DFT results

Within DFT-PBEsol, Ti substituting for Nb in Li2TaNbO6 (R-3) (1 in 4) is found to have a lattice constant a of 5.147 Å, a lattice constant c of 13.72 Å, a mean distance from the doped site to its 6 nearest neighbours of 1.961 Å and a change in volume per atom of -0.782 %. Within DFT-PBEsol, silicon substituting for aluminum (site 1 of 2) in monoclinic Al₂ZnSe₂Te₂ (C2, #5) (25% Si doping) is found to have a lattice constant a of 8.202 Å, a lattice constant b of 11.10 Å, a lattice constant c of 5.833 Å, a mean distance from the doped site to its 4 nearest neighbours of 2.541 Å and a change in volume per atom of 0.049 %. Zr substituting for La in La2Pd5Au5 (P-3m1) (1 in 6) was studied in DFT-PBE, where its lattice constant a equals 5.467 Å, its lattice constant c equals 9.232 Å, its mean distance from the doped site to its 19 nearest neighbours equals 3.478 Å and its change in volume per atom equals -1.333 %. Within PBE+D3(BJ), arsenic substituting for selenium in hexagonal MoTaS₂Se₂ (P-6m2, #187) (1-in-8 replacement) is found to have a lattice constant a of 3.290 Å, a lattice constant c of 12.17 Å, a mean distance from the doped site to its 3 nearest neighbours of 2.540 Å and a change in volume per atom of -0.901 %. cubic AlB₃Sb₄ (P-43m, #215) was studied in DFT-PBEsol, where its lattice constant a equals 5.488 Å, its density equals 5.489 g/cm³, its mean distance to the nearest neighbour equals 2.355 Å and its mean distance from Sb to its 4 nearest neighbours equals 2.380 Å. beta-V₂O₅ was studied in PBE+D3(BJ), where its lattice constant a equals 6.308 Å, its lattice constant b equals 3.559 Å and its lattice constant c equals 7.226 Å. Experimentally, it has a = 7.114 Å (beta, monoclinic high-pressure polymorph, powder, crystal structure data from earlier work, on the paper's own axes). Within DFT-r2SCAN, TiNiSi4 (P4/mmm) is found to have a lattice constant a of 3.557 Å and a lattice constant c of 6.907 Å. Br substituting for S (next to 3 Ta) in TaWS2Se2 (P3m1) (1 in 8) was studied in PBE+D3(BJ), where its lattice constant a equals 3.294 Å, its lattice constant c equals 12.50 Å, its mean distance from the doped site to its 3 nearest neighbours equals 2.668 Å and its change in volume per atom equals 1.544 %. Within DFT-PBE, Pb2SSe (R-3m) is found to have a lattice constant a of 4.321 Å and a lattice constant c of 21.21 Å. Phosphorus substituting for tellurium in tetragonal InTe (I4/mmm, #139) (doped with 12.5% phosphorus and biaxially strained by +1% in the (001) plane) was studied in DFT (LDA), where its lattice constant a equals 4.341 Å, its lattice constant c equals 5.928 Å, its mean distance from the doped site to its 6 nearest neighbours equals 2.848 Å and its change in volume per atom equals -2.384 %. monoclinic NbTa₂P₃ (C2, #5) was studied in DFT-r2SCAN, where its lattice constant a equals 3.320 Å, its lattice constant b equals 17.27 Å and its lattice constant c equals 3.319 Å. Within DFT-PBE, a (010) thin film of Ta₂O₅ (thickness ≈ 13 Å) is found to have a lattice constant a of 3.870 Å, a lattice constant b of 3.906 Å, a mean distance to the nearest neighbour of 1.930 Å and a height between the outermost atoms of 11.08 Å. Within DFT-PBEsol, orthorhombic HfGeO₄ (Cmmm, #65) is found to have a lattice constant a of 6.535 Å, a lattice constant b of 6.652 Å, a lattice constant c of 3.050 Å, a density of 7.894 g/cm³, a mean distance to the nearest neighbour of 1.942 Å and a mean distance from Ge to its 6 nearest neighbours of 1.937 Å. Within DFT-PBE, nitrogen substituting for oxygen in tetragonal CeO₂ (I4/mmm, #139) (+1.6% (001) epitaxial strain, dopant fraction 1/16) is found to have a lattice constant a of 3.925 Å, a lattice constant c of 5.400 Å, a mean distance from the doped site to its 4 nearest neighbours of 2.402 Å and a change in volume per atom of -0.262 %. Cu substituting for Cd in CdHg2S3 (P3m1) (1 in 4) was studied in DFT-PBE, where its lattice constant a equals 4.185 Å, its lattice constant c equals 10.23 Å, its mean distance from the doped site to its 4 nearest neighbours equals 2.341 Å and its change in volume per atom equals -3.305 %. trigonal ordered Mg₀.₅Zn₀.₅O (P3m1, #156) was studied in DFT-PBE, where its lattice constant a equals 3.280 Å and its lattice constant c equals 10.55 Å.